Calculations on V2O5 in P21/m with HSE06 yield a calculated minimum direct band gap of 3.51 eV. Measurements on V2O5 (Pmmn) find a smallest direct gap of 2.3 eV (powder, diffuse reflectance). Calculations on Ca4RuO6 in R-3c with HSE06 yield a calculated minimum direct band gap of 1.94 eV. Calculations on NaSb2Si2O6N in R32 with HSE06 yield a calculated minimum direct band gap of 3.80 eV. With r2SCAN, we obtain for Be2GeON2 in P-4m2, no. 115 a calculated minimum direct band gap of 4.03 eV. With r2SCAN, we obtain for CsNa2YBi2 intermetallic in Pbcm, no. 57 a calculated minimum direct band gap of 1.18 eV. Calculations on Li13Mn4(PO4)3P4 in I-42m, no. 121 with HSE06 yield a calculated minimum direct band gap of 2.22 eV, a ρ of 2.72 g/cc and an energy relative to competing phases of 43 meV atom⁻¹. Calculations on Nd2ZnIrO6 in P21/c with HSE06 (remark: 4f levels left out) yield a calculated minimum direct band gap of 1.51 eV. Calculations on beryllium manganese oxide (Be7Mn2O11) in P21, no. 4 with HSE06 yield a calculated minimum direct band gap of 2.39 eV, a ρ of 3.73 g/cc and an energy relative to competing phases of 111 meV atom⁻¹. Calculations on Ba2(AsO4)F in C2/m, no. 12 with r²SCAN+rVV10 yield a calculated minimum direct band gap of 5.10 eV. With r²SCANh, we obtain for SrCaHf2Ta4O12 in Pmmm, no. 47 a calculated minimum direct band gap of 0.48 eV, a ρ of 9.29 g/cc and an energy relative to competing phases of 37 meV atom⁻¹. Calculations on indium aluminum oxide (In2AlO4) in P-1, no. 2 with r2SCAN yield a calculated minimum direct band gap of 0.44 eV. With r²SCAN+rVV10, we obtain for LaCdAsO in P4/nmm a calculated minimum direct band gap of 1.60 eV.